Simulation summary

According to PET-OMat-S (machine-learned potential), B27 BFe has a volume of 8.0 Å³/atom. Experimentally, BFe (Pnma) has a volume of 8.23 Å³/atom (300 K, diffraction).

According to DFT-PBEsol, a rutile HfO2(100) slab (7.3 Å thin film) (remark: doubtful: it includes the strain energy of another functional's geometry) has a γ_surf of 1.42 J/m^2.

At the DFT (LDA) level, a 2H-Ag(11-20) slab (8.8 Å thin film) (remark: doubtful) shows a DOS within ~0.2 eV of EF of 0.205 states/eV per atom.

According to CHGNet 0.3.0+D3(BJ) (machine-learned potential), a sheet of GaIn3Se4 (Cm, No. 8) (2-layer-thick film) has an energy of cleavage of 0.36 J/m^2.

At the r²SCAN+D3(BJ) level, NbS4Se2W2 (Cm, No. 8) shows an a of 12.47 Å, a unit-cell parameter b of 3.274 Å and a c of 9.796 Å.

At the DFT-r2SCAN level, the V_Se^0 defect (site 7 of 7) in a sheet of SSe7Sn4 (supercell of 36 atoms) shows an E_vac − EF of 5.12 eV.

At the DFT-PBEsol level, AuLa (Cmcm, No. 63) shows a DOS within ~0.2 eV of EF of 0.725 states/eV per atom and an average vF of 4.359 10⁵ m/s.

According to PET-MAD-S 1.6 (machine-learned potential), the V_C^0 defect in B2CLuNi2 (I4/mmm, No. 139) (supercell size: 30 atoms, reference: pure elements) has an E_form of 1.11 eV.

At the DFT-PBE level, the (100) surface of TiMoN (I-4m2) (4.2 Å film) shows an E_vac − EF of 3.71 eV.

At the PET-OMat-S (machine-learned potential) level, the In_Ge defect in Cu2GeSe3 (Cm, No. 8) (sublattice concentration 1/5) shows an energy of substitution of -0.67 eV.

At the HSE03 level, the (100) surface of TiWO5 (Pmn21) (5.7 Å film) shows a calculated Eg^dir of 3.552 eV.

At the PBE+D3(BJ) level, an AlCuTe2(110) slab (I-42d, No. 122) (8.6 Å thin film) shows an ionisation energy of 5.02 eV.